First-principles data

With HSE06 hybrid DFT, we obtain for NaSiB$_{6}$ (Imma) a calculated smallest valence-to-conduction band separation at the same k-point of 3.05 eV.
With r2SCAN+U, we obtain for alpha-sodium ferrite (R-3m) (temperature: 300) (remark: without scattering by spins) a lattice thermal conductivity along the most conductive direction at 300 K (BTE, r2SCAN+U) of 13.77 W/(m K), a κ$_{l}$,avg (300 K, isotopically pure, BTE, r²SCAN+U) of 11.68 W/(m K), a κ$_{ph}$,a (300 K, r2SCAN+U BTE) of 13.77 W/(m K), a b-axis lattice thermal conductivity κ$_{l}$ at T = 300 K from Boltzmann transport theory at the r²SCAN+U level of 13.77 W/(m K) and a phonon thermal conductivity in the c direction at 300 K from the BTE with r2SCAN+U force constants of 7.43 W/(m K).
Calculations on Al$_{4}$SiCN$_{4}$ (Cmc2$_{1}$) with r2SCAN with the gap of HSE06, with independent particles yield a largest principal refractive index in the long-wavelength limit of 2.14 and an effective single-oscillator energy of 9.3 eV.
With strained cells' stresses (r2SCAN+rVV10), we obtain for Ag2ScInTe4 (I-42m) (temperature: 300, bands: hse06, carriers: holes, doping: 19) a longitudinal modulus used as AMSET input of 56 GPa.
With strained cells' levels (r2SCAN, without spin-orbit coupling), we obtain for TlCuHfS$_{3}$ (P2$_{1}$/m) (temperature: 900, bands: hse06, carriers: electrons, doping: 19) a conduction-band deformation potential of 1.7 eV.
With the Wannier-Mott model (on r2SCAN's masses and permittivity), we obtain for ordered Hg$_{0.5}$Cd$_{0.5}$AsP (C2) a Wannier-Mott exciton binding energy of 0.008 eV and an effective Bohr radius of the Mott-Wannier exciton of 70.6 Å.
With HSE06 hybrid DFT, we obtain for AsTe$_{2}$ (P2$_{1}$/c) a calculated bandgap energy of 0.91 eV.
With r2SCAN meta-GGA, we obtain for Ra$_{2}$HfO$_{4}$ (I4/mmm) a calculated smallest valence-to-conduction band separation at the same k-point of 4.00 eV.
With Boltzmann equation in PET-OMat, on a structure that the potential relaxed and DFT didn't, we obtain for CuPtO$_{2}$ (Pmna) (temperature: 300) (remark: without scattering by spins) an average κ$_{L}$ at 300 K (MLIP, BTE) of 26.84 W/(m K), a largest principal value of the lattice thermal conductivity tensor at 300 K (machine learning interatomic potential, phonon BTE) of 34.31 W/(m K), a lowest directional lattice thermal conductivity at 300 K from the Boltzmann transport equation with a machine-learning interatomic potential of 18.78 W/(m K), a lattice thermal conductivity anisotropy ratio κ$_{max}$/κ$_{min}$ at 300 K (BTE, machine-learned potential) of 1.83, an average lattice thermal conductivity without isotope scattering at 300 K from the Boltzmann transport equation with a machine-learned interatomic potential of 27.27 W/(m K) and a MLIP lattice thermal conductivity in the a direction at 300 K from the phonon BTE of 34.31 W/(m K).
With r2SCAN+rVV10, we obtain for ordered Mg$_{0.5}$Cd$_{0.25}$Zn$_{0.25}$Te (Cm) a bulk modulus B$_{0}$ of 42 GPa.
With r2SCAN meta-GGA, we obtain for ZnSn$_{3}$O$_{4}$ (Fm-3m) a calculated Kane energy E$_{P}$ of the lowest direct interband transition of 0.00 eV.
Calculations on a (001)-oriented surface of ReRuAl (P4mm) with DFT (PBEsol) yield a surface energy σ of 2.85 J/m^2.
Calculations on CuAl$_{2}$S$_{4}$ (Fd-3m) with r2SCAN meta-GGA yield a highest Γ-point phonon frequency without LO–TO splitting of 414 cm-1.
As measured, PtGe2 (Pnnm) has a volume of 17.39 Å³/atom (diffraction). With r2SCAN meta-GGA, we obtain for PtGe$_{2}$ (platinum digermanide) (Fm-3m) a cell volume per atom of 18.1 A^3/atom.
With r2SCAN+U, we obtain for RaCu2O4 (Fmmm) a formation energy from the elements of -1.38 eV atom⁻¹.
With Boltzmann equation in PET-MAD, on a structure that the potential relaxed and DFT didn't, we obtain for Zn$_{3}$P$_{2}$O$_{8}$ (P2$_{1}$/c) (temperature: 300) an average κ$_{L}$ at 300 K (MLIP, BTE) of 1.33 W/(m K), a largest principal value of the lattice thermal conductivity tensor at 300 K (machine learning interatomic potential, phonon BTE) of 1.47 W/(m K), a lowest directional lattice thermal conductivity at 300 K from the Boltzmann transport equation with a machine-learning interatomic potential of 1.23 W/(m K), a lattice thermal conductivity anisotropy ratio κ$_{max}$/κ$_{min}$ at 300 K (BTE, machine-learned potential) of 1.20, an average lattice thermal conductivity without isotope scattering at 300 K from the Boltzmann transport equation with a machine-learned interatomic potential of 1.33 W/(m K) and a phonon ⟨Γ/ω⟩ at 300 K (MLIP, BTE) of 4.53 %.
With HSEsol, we obtain for Tl$_{2}$Si$_{2}$O$_{5}$ (Pbcn) a formation energy from the elements of -2.21 eV atom⁻¹.
With DFT (PBEsol), we obtain for ThAlGa3BaN6(1-10) surface (No. 1) (remark: may be polar) a surface energy σ of 1.20 J/m^2.
Calculations on Ba4MgSb3O12 (Im-3m) with r2SCAN meta-GGA yield a bulk modulus B$_{0}$ of 136 GPa.
Calculations on TlErSe2 (R-3m) with HSE06 hybrid DFT (remark: 4f levels left out) yield a calculated smallest valence-to-conduction band separation at the same k-point of 2.54 eV and a calculated E$_{gap}$ with SO coupling of 1.49 eV.
With r2SCAN meta-GGA, we obtain for LiBiS$_{2}$ (Fd-3m) a formation energy from the elements of -0.85 eV atom⁻¹.
With the Bethe-Salpeter equation (on r2SCAN's bands), we obtain for SbOCl2 (Cm) a lowest singlet exciton binding energy from the Bethe–Salpeter equation of 0.394 eV, a singlet–triplet energy gap ΔE$_{ST}$ of 99.9 meV, an oscillator strength of the first bright exciton along its strongest polarization direction of 13.5 per nm³, a total oscillator strength of the lowest bright exciton of 4.51 per nm³, an offset above S$_{1}$ of the lowest singlet exciton that is not optically dark of 0.000 meV and a splitting between the lowest singlet and the lowest bright exciton of 0.000 meV.
Measurements on CdS (greenockite, P63mc) find a thermal conductivity of 14 W/(m K) (in the basal plane). Calculations on zinc-blende cadmium sulfide (F-43m) (temperature: 300) with r2SCAN+rVV10 yield a maximum directional lattice thermal conductivity at 300 K from the Boltzmann transport equation with r2SCAN of 12.75 W/(m K), a Tr(κ$_{L}$)/3 of the isotopically pure material at 300 K (BTE, r2SCAN functional) of 13.42 W/(m K), a 4ph share of heat-carrying phonon scattering at T = 300 K in vdW-corrected r2SCAN of 35 %, a thermal-conductivity-weighted median phonon mean free path at 300 K from r2SCAN BTE calculations of 136.7 nm, a lattice contribution to the thermal conductivity along a at 300 K (Boltzmann transport, r2SCAN functional) of 12.75 W/(m K) and a phonon thermal conductivity along b at 300 K from r²SCAN Boltzmann transport calculations of 12.75 W/(m K).
Calculations on Mg$_{4}$Rh$_{7}$As$_{6}$ (Im-3m) with r2SCAN meta-GGA yield a density of 7.98 g cm⁻³, a ΔE vs. competing phases of -71 meV per atom, an E$_{coh}$ of 4.35 eV atom⁻¹ and a density of states at the Fermi level of 0.33 per eV per atom.
Calculations on Re$_{6}$RuOs (P-3m1) with r2SCAN meta-GGA yield a TDDFT absorption depth at 30.4 nm of 33.7 nm, a TDDFT absorption depth at 58.4 nm of 3.9 nm, a R(30.4 nm) from TDDFT of 0.38 % and a R(58.4 nm) from TDDFT of 48.0 %.
Calculations on ScSbS$_{3}$ (Pna2$_{1}$) with r2SCANh yield a formation energy from the elements of -1.23 eV atom⁻¹.
With r2SCAN meta-GGA, we obtain for the (313) surface of In2B3Se3 (P-1) a surface energy σ of 0.25 J/m^2.
Calculations on CdSiP$_{2}$ (cadmium silicon phosphide) (I-42d) with TASK yield a calculated E$_{g}$^dir − E$_{g}$ (TASK) of 0.00 eV.
With HSE06 hybrid DFT, we obtain for Bi(OH)Te·2H2O (Cm) a calculated bandgap energy of 1.97 eV.
With HSE06 hybrid DFT, we obtain for K$_{2}$TaSbO$_{6}$ (Fm-3m) a calculated smallest valence-to-conduction band separation at the same k-point of 4.54 eV, a density of 6.34 g cm⁻³ and a ΔE vs. competing phases of 28 meV per atom.
Calculations on orthorhombic scandium tungstate with r2SCAN meta-GGA yield a net magnetic moment μ of 0.00 μB per atom.
With DFT (PBEsol), we obtain for a (102)-oriented surface of ScNiC$_{2}$ (Amm2) (NSP calculation) a surface energy σ of 1.79 J/m^2.